With DFT-LDA, we obtain for the (101) surface of KFe2As2 (space group I4/mmm) (3.6 Å film) an electronic DOS in a window of about ±0.2 eV centered on the Fermi energy of 0.738 states/eV per atom, a spin polarization near the Fermi level of -67.13 % and a largest atomic spin magnetic moment of 2.028 Bohr magnetons.
Calculations on the Al1 As3 Ga1 In1 (010) surface (space group Imm2) (8.2 Å film) with r²SCAN yield a surface formation energy of 0.7 J/m2.
With MACE-MPA-0 (machine-learned potential), we obtain for the N_O defect (site 6 of 9) in rhombohedral tricalcium silicate (1 in 15) a ΔE_sub of 4.7 eV.
With GGA-PBEsol, we obtain for the Ca_Y defect in a sheet of In1 S1 Se2 Y1 (25% Ca) an out-of-plane distance between the outermost atoms of 6.394 Å, an average of the 3 shortest interatomic distances from the doping site of 2.659 Å and a change in the in-plane area per atom of -0.908 %.
With MACE-MPA-0 (machine-learned potential), we obtain for the neutral Mo_S defect in Mo1 S2 Se2 V1 (space group P-6m2) (24-atom cell, from the pure elements) (remark: doubtful: it includes the strain energy of another functional's geometry) an E_f of 4.5 eV.
With GGA-PBE, we obtain for the Zn_Cu defect in C15 MgCu2 (1 in 16) an electronic DOS in a window of about ±0.4 eV centered on the Fermi energy of 0.382 states/eV per atom.
With GGA-PBE, we obtain for IrPtO4 (space group P-421m) a unit-cell parameter a of 4.571 Å, a c of 6.395 Å, a mass per unit volume of 11.22 g/cc, an average nearest-neighbor distance of 1.992 Å and a shortest interatomic distance of 1.978 Å.
Calculations on the neutral As_i defect in As4 In5 Sb1 (space group I-4) (30-atom cell, from the pure elements) with PET-OMAD-S+D3(BJ) (machine-learned potential) yield an E_f of 2.2 eV.
With GGA-PBEsol, we obtain for the neutral V_In defect in Al2 Ga1 In1 O6 (space group R3) (40-atom cell) a mean radial shift ⟨Δr⟩ of the defect's first neighbours (negative if inward) of 0.090 Å and a maximum change in position of a host atom of 0.367 Å.
Calculations on the (11-20) surface of Cd2SSe (space group P3m1) (8.6 Å film) with GGA-PBE yield an average nearest-neighbor distance of 2.539 Å, a film thickness (nucleus to nucleus) of 7.018 Å and a shortest interatomic distance of 2.475 Å.
Calculations on the epsilon-Cu3Sn (100) surface (space group Pmmn) (8.5 Å film) with PET-OMAD-S (machine-learned potential) yield a surface formation energy of 1.0 J/m2.
With r²SCAN, we obtain for yttrium orthovanadate (space group I4_1/amd) an enthalpy of formation of -3.3 eV atom⁻¹.
With GGA-PBEsol, we obtain for the neutral Pt_Cu defect in Al2 Cu1 Pt1 (space group P4/mmm) (32-atom cell, from the pure elements) an E_f of -1.4 eV.
Calculations on In1 Sc1 Te3 (space group Cm) with PBE+D3(BJ) yield an average interlayer distance d of 9.921 Å.
Calculations on the lanthanum copper oxysulfide (11-20) surface (space group P-6m2) (6.0 Å film) with GGA-PBE yield a calculated min. direct gap of 2.319 eV. Measurements on bulk LaCuOS (P4/nmm) find a band gap of 3.1 eV (298 K).
With GGA-PBE, we obtain for the Pt_Co defect (6-fold site) in Co7 Si6 Zr4 (space group Im-3m) (1 in 14) (remark: doubtful) an electronic DOS in a window of about ±0.4 eV centered on the Fermi energy of 0.436 states/eV per atom.
With rev-vdW-DF2, we obtain for a neutral Te-on-Nb antisite in NbHfTe4 (space group P-6m2) (24-atom cell) a mean radial shift ⟨Δr⟩ of the defect's first neighbours (negative if inward) of 0.227 Å and a maximum change in position of a host atom of 0.327 Å.
Calculations on the neutral C_i defect in Al2 Ni1 (space group I4/mmm) (27-atom cell, Ni-rich) with DFT-LDA (remark: doubtful: it includes the strain energy of another functional's geometry) yield an E_f of 3.3 eV.
With TPSS, we obtain for the N_O defect (site 2 of 8) in Cd1 O2 Zn1 (space group P3m1) (12.5% N) (remark: doubtful: the moment doesn't fit the electron count, so bands are partly filled on this k-mesh) a total magnetization of the cell of 0.745 Bohr magnetons and a largest atomic spin magnetic moment of 0.422 Bohr magnetons.
Calculations on an ultrathin sheet of Ca1 I6 Mg2 with HSE yield an EA of 2.3 eV.
Calculations on an ultrathin sheet of Ga2 In4 S1 Se5 (space group Cm) (2 layers) with PBE+D3(BJ) yield a direction-averaged hole mass mh (harmonic mean) of 2.554 m₀.
Calculations on a neutral Hf vacancy in anatase HfO2 (space group I41/amd) (30-atom cell) with GGA-PBE yield a total magnetization of the cell of 4 Bohr magnetons and a largest atomic spin magnetic moment of 0.738 Bohr magnetons.
Calculations on the In1 N4 Sc3 (11-20) surface (space group R-3m) (8.1 Å film) with optB88-vdW yield an E_vac − E_VBM of 4.1 eV.
Calculations on a sheet of CdZnCl4 (space group C2/m) (2 layers) with r2SCAN+D3(BJ) yield an EA of 3.6 eV.
With HSEsol, we obtain for Al1 N4 Sc3 (space group C2/m) a calculated bandgap energy of 1.3 eV.
With PET-OMat-S (machine-learned potential), we obtain for Be2 S2 Se3 Te1 Zn4 (space group Cm) a B0 of 60 GPa.
Calculations on the neutral Vac_V defect in karelianite (vanadium sesquioxide) (40-atom cell, O-rich) with GGA-PBE (remark: doubtful: it includes the strain energy of another functional's geometry) yield an E_f of -3.8 eV.
With PET-OMAD-S (machine-learned potential), we obtain for the (10-10) surface of TaV2Nb3N6 (space group P-62m) (4.3 Å film) a surface formation energy of 2.8 J/m2.
Calculations on Ge1 N2 O1 Si1 (space group Cm) with HSE03 yield a calculated min. direct gap of 4.998 eV.
Calculations on O substituting for N (site 2 of 4) in Ge2SiN4 (space group P21/m) (12.5% O) with r²SCAN yield a unit-cell parameter a of 7.915 Å, a b of 3.048 Å, a c of 7.985 Å, an average of the 3 shortest interatomic distances from the doping site of 1.907 Å and a relative change in volume per atom of 3.195 %.
Calculations on an ultrathin sheet of 2H-WSSe (2 layers) with HSE yield a calculated bandgap energy of 1.5 eV. When WSSe (P3m1) is measured, the optical gap is 1.9 eV (film, 1 layer, 0 K, photoluminescence).
Calculations on Pt substituting for Ag (site 2 of 2) in Ag3In (space group Cmmm) (under +0.5% of biaxial strain in the (110) plane, 1 in 24) with PW91 yield an electronic DOS in a window of about ±0.4 eV centered on the Fermi energy of 0.300 states/eV per atom.